How well do first-principles methods describe rutile ZnF2 (P42/mnm)?

C44: calculated: AM05 34.1 GPa; DFT-r2SCAN 37.7 GPa; RPBE 28.3 GPa; revTPSS 34.2 GPa; DFT-HSE06 37.2 GPa; LAK 35.8 GPa; vdW-DF2 30.3 GPa; PBE0 37.5 GPa; r2SCAN+D4 38.3 GPa; vdW-DF3-opt2 34 GPa; DFT (LDA) 37.6 GPa; OFR2 34.2 GPa; DFT-PBEsol 34.63 GPa; DFT-PBE 31.7 GPa | experiment: 39.5 GPa
C66: calculated: vdW-DF-cx 80 GPa; DFT-HSE06 81.2 GPa; LAK 78.4 GPa; DFT-r2SCAN 85.8 GPa; PBE0 81.9 GPa; DFT (LDA) 92 GPa; rev-vdW-DF2 78.6 GPa; DFT-PBEsol 81.3 GPa; HSEsol 89.2 GPa; BEEF-vdW 69.1 GPa; vdW-DF3-opt2 80.1 GPa; DFT-PBE 72.3 GPa; AM05 77.6 GPa; BLYP 68.7 GPa | experiment: 80.7 GPa
Thermal expansion at 300 K: calculated: DFT-PBEsol 6.894 10⁻⁶/K | experiment: 9.8 10⁻⁶/K